Simulation summary

HSE06+D3 predicts that C7H3F2N (space group #11) (at 6 GPa) has a volume of 9 Å³ per atom. In experiments on C7H3F2N (P21/m) at ambient pressure, the volume is 11.80 Å³/atom (172 K, diffraction).